ReSe2Cl12 (Fdd2): calculated and measured properties

Volume: calculated: r2SCAN+rVV10 25.32 Å³/atom | experiment: 26.17 Å³/atom (diffraction)